hexagonal titanium diboride; PET-OMat-S (machine-learned potential); atomic volume 8.6 Å3/atom [experiment: volume 8.59 Å³/atom (diffraction)]
AlGa (R-3m), -1.5% biaxial strain in the (0001) plane; DFT (LDA) (remark: doubtful: the k-mesh, or the interpolation on it, may be too coarse; without LO-TO splitting); ω_max(Γ) 259 cm⁻¹
MnAl6Pb2 (P-62m); hybrid DFT (HSE06) (remark: doubtful); C11 52.81 GPa; C12 64.47 GPa; C13 18.37 GPa; C33 93.82 GPa; C44 22.55 GPa
Y2CoWO6 (R-3); PET-OMat-S (machine-learned potential); atomic volume 12.6 Å3/atom
AgInSe2 (Pmn21); DFT (PBEsol); N(E) within ~0.4 eV of EF 0.100 states/eV per atom; total energy with respect to the I-42d-ordered phase 58.54 meV atom⁻¹
ordered Hf0.25Zr0.25Ti0.5Te2 (P2/m), uniaxial [100] strain of -2.25%, laterally clamped; r²SCAN+D3(BJ); N(E) within ~0.4 eV of EF 0.373 states/eV per atom; energy relative to the unstrained structure 4.315 meV atom⁻¹; axial stress under uniaxial loading (tensile positive) -2.107 GPa
Cd3PbTe4 (Pm-3m); DFT (r2SCAN); ρ 7.352 g cm⁻³; nearest-neighbor distance averaged over all atoms 3.100 angstrom; a-axis length 6.199 angstrom; mean distance between the tellurium site and the 6 closest atoms 3.100 angstrom
Al3B4N6As (R3m), under biaxial strain of +1.6% in the (0001) plane; DFT (PBEsol); R(589 nm) 11.77 %; optical constant n at 589 nm 2.036; absorption index k at 589 nm 0.116; optical constant n at 193 nm 2.780; absorption index k at 193 nm 1.190
Os3Pd4 (C2/m); DFT (r2SCAN); N(E) within ~0.2 eV of EF 0.959 states/eV per atom; Hill shear modulus 127.7 GPa; Young's modulus (Voigt–Reuss–Hill average) 329.6 GPa; Poisson's ratio from the Hill-averaged bulk and shear moduli 0.291; longitudinal acoustic velocity (polycrystalline average) 5.143 km/s; isotropic aggregate VS 2.794 km/s
AgZnCdTlS4 (C2); CAM-B3LYP; calculated band gap Eg 4.02 eV
Ni8Ag (I4/mmm); MACE-MPA-0 (machine-learned potential); Hill shear modulus 77.54 GPa; Young's modulus (Voigt–Reuss–Hill average) 203.7 GPa; C11 296.6 GPa; C12 96.76 GPa; C13 154.0 GPa; C33 238.2 GPa
Mg4SeSTe2 (P1); PET-MAD-S 1.6 (machine-learned potential); Hill shear modulus 16.19 GPa; Young's modulus (Voigt–Reuss–Hill average) 43.15 GPa; largest normal-mode wavenumber at the simulation cell's Brillouin-zone center 324.4 cm⁻¹; total energy with respect to the I-4-ordered phase 14.47 meV atom⁻¹; Poisson's ratio from the Hill-averaged bulk and shear moduli 0.333; longitudinal acoustic velocity (polycrystalline average) 4.392 km/s
antiperovskite Y3TlC; PET-OMat-S (machine-learned potential); ΔHf -0.54 eV/atom
UO2Br (Cmcm); HSE06+D3(BJ); maximum atom-resolved spin moment 0.841 μB
MgCuSTe (P4/mmm); SCAN; N(E) within ~0.2 eV of EF 0.407 states/eV per atom; mean carrier speed at the Fermi energy 4.870 10⁵ m/s
CuAlSnSe4 (Imma); optB88-vdW (remark: doubtful: the gap is so narrow that the bands may be crossed or inverted); calculated band gap Eg 0.10 eV [experiment: CuAlSnSe4 (tetragonal): band gap 1.9 eV]